First-principles data

Crystal; Space group; Case; experimental value; Functional; Remark; Result
tetragonal Sr2ZrSnO6; No. 83; -; -; PBE; -; orientationally averaged effective hole mass (harmonic average) 1.179 m_0
hexagonal NbC; No. 187; -; -; PBE; -; min. optical phonon freq. at Γ (imag. as negative) 477.4 cm^-1
monoclinic CaCoCl5; No. 15; -; -; PBE; doubtful; "N(E) within ~0.4 eV of EF 0.354 states/eV per atom; DOS spin polarization near EF -51.36 %"
monoclinic Ba3HfTi2O9; No. 8; ε_biax = -0.75% in the (001) plane; -; PBE; -; calculated band gap Eg 2.1 eV
rhombohedral SrCu2Ga; No. 166; ε_[0001] = -1%, uniaxial; unstrained SrCu2Ga (R-3m): volume = 20.96 Å³/atom (diffraction); PET-MAD-S 1.6 (machine-learned potential); -; V/N 21 Å³/atom
rhombohedral Al4C3; -; ε_[1-100] = +2.4%, uniaxial; -; PBE; doubtful; me* 0.33 m_0
SmPd2Ga2; I4/mmm; -2.4% uniaxial strain along [100], other dimensions held; -; PBE; -; "N(E) within ~0.2 eV of EF 1.950 states/eV per atom; DOS spin polarization near EF 69.36 %; maximum spin magnetic moment on a single atom 5.443 Bohr magnetons; strain energy per atom 3.167 meV atom⁻¹; uniaxial stress (+ tensile, − compressive) -2.110 GPa"
1T'-TaTe2; C2/m; -4.5% uniaxial strain along [100]; -; PBE; -; N(E) within ~0.2 eV of EF 0.346 states/eV per atom
CdCoO2; R-3m; -3.6% biaxial strain in the (11-20) plane; -; PBEsol; -; V/N 11 Å³/atom
rock-salt HfC; No. 225; -; -; LDA; without LO-TO splitting; highest optical phonon frequency at Γ 460 cm^-1
monoclinic CuC5N3H4S; No. 4; 4 GPa; -; r2SCAN+D3(BJ); -; calculated Eg^dir 1.377 eV
trigonal ordered In0.5Ga0.5As; No. 156; -; -; PET-OMat-S (machine-learned potential); -; V/N 27 Å³/atom
NiAs-type MoN; -; +1.6% biaxial strain in (11-20), no Poisson relaxation; -; PBEsol; -; "⟨dNN⟩ 2.183 Å; smallest first-neighbour distance of nitrogen 2.183 Å; maximum first-shell bond length around nitrogen 2.187 Å"
HfZrN2; P-6m2; -; -; PET-MAD-S 1.6 (machine-learned potential); without LO-TO splitting; highest optical phonon frequency at Γ 646 cm^-1
ZrSnO4; Cmmm; -; -; PBEsol; -; orientationally averaged effective hole mass (harmonic average) 1.686 m_0
In3PAsSb; Imm2; +1.5% biaxial strain in the (001) plane, other dimensions held; -; PBE; -; calculated band gap Eg 0.0 eV
alpha-LiAlO2; No. 166; ε_biax = -2.4% in the (0001) plane; "unstrained LiAlO2 (α, NaHF2 type, R-3m): a = 2.801, c = 14.214 Å; unstrained LiAlO2 (α, R-3m): density = 3.401 g/cm³"; PBEsol; -; "unit cell dimension a 2.736 Å; lattice parameter c 14.27 Å; mass density 3.549 g/cc; ⟨dNN⟩ 1.935 Å; smallest first-neighbour distance of lithium 2.072 Å; maximum first-shell bond length around lithium 2.072 Å"
rhombohedral ordered In0.4Ga0.4Al0.2Sb; No. 160; ε_biax = -0.75% in the (0001) plane; -; PBE; -; "unit cell dimension a 4.485 Å; lattice parameter c 55.56 Å; mass density 5.171 g/cc; ⟨dNN⟩ 2.732 Å; smallest first-neighbour distance of gallium 2.687 Å; maximum first-shell bond length around gallium 2.727 Å"
trigonal VSnS3Se; No. 156; -; -; PBE+D3(BJ); -; "N(E) within ~0.2 eV of EF 0.447 states/eV per atom; DOS spin polarization near EF 71.95 %; maximum spin magnetic moment on a single atom 1.167 Bohr magnetons"
monoclinic TaNbO5; No. 6; -; -; r2SCAN; -; formation enthalpy -3.0 eV per atom
AuGa2AlP4; Pm; -; -; PET-OMat-S (machine-learned potential); -; "shear modulus (VRH average) 27.08 GPa; E_Hill 72.69 GPa; Poisson's ratio from the Hill-averaged bulk and shear moduli 0.342; longitudinal sound velocity vl (polycrystalline) 4.854 km/s; aggregate shear-wave velocity VS 2.377 km/s; Debye characteristic temperature from elastic data 287.6 K"
MnP-type NiSi; -; ε_biax = -2% in the (010) plane; unstrained NiSi (Pnma): volume = 12.09 Å³/atom (diffraction); PBEsol; -; V/N 12 Å³/atom
rhombohedral Mg2Cu3Ag; No. 166; -; -; PBE; -; formation enthalpy -0.1 eV per atom
cubic Na3Au; No. 225; -; -; PET-OMat-S (machine-learned potential); -; "shear modulus (VRH average) 5.19 GPa; E_Hill 14.27 GPa; C11 20.51 GPa; C12 18.47 GPa; C44 12.82 GPa; Poisson's ratio from the Hill-averaged bulk and shear moduli 0.376"
Ge2SbGaTe5; P3m1; +1.6% biaxial strain in the (0001) plane; -; LDA; doubtful; N(E) within ~0.2 eV of EF 0.256 states/eV per atom
orthorhombic TiTa2NbRu4; No. 65; -; -; revPBE; -; N(E) within ~0.2 eV of EF 0.917 states/eV per atom
orthorhombic TiNi; No. 51; 9 GPa; TiNi (P21/m) at ambient pressure: volume = 13.70 Å³/atom (diffraction); PBEsol; -; V/N 12 Å³/atom
trigonal Cu2InScO4; No. 164; constrained to the Cu2InAlO4 lattice; -; PBE+U+D3(BJ); -; calculated band gap Eg 1.8 eV
tetragonal Cd2PbSSe2; No. 119; -; -; PBE; -; "mass density 5.426 g/cc; ⟨dNN⟩ 2.690 Å; unit cell dimension a 4.433 Å; lattice parameter c 19.38 Å; average distance from the Pb site to its 4 nearest neighbors 2.959 Å"
hexagonal VNiSi; No. 189; constrained to the VRuSi lattice; -; vdW-DF-C09; -; "N(E) within ~0.2 eV of EF 1.091 states/eV per atom; DOS spin polarization near EF 28.19 %; maximum spin magnetic moment on a single atom 0.694 Bohr magnetons"
zinc-blende GaAs; F-43m; -; shear modulus = 46.6 GPa, Young's modulus = 120 GPa (zincblende), C11 = 119 GPa (cubic, 298 K), C12 = 53.2 GPa, C44 = 59.4 GPa (zincblende, single crystal, pure); PBE+D3; -; "shear modulus (VRH average) 41.20 GPa; E_Hill 102.0 GPa; C11 102.8 GPa; C12 45.97 GPa; C44 52.84 GPa"
trigonal AuGaSe2; No. 156; -; -; r2SCAN; -; "N(E) within ~0.2 eV of EF 0.257 states/eV per atom; average Fermi velocity 3.418 10⁵ m/s"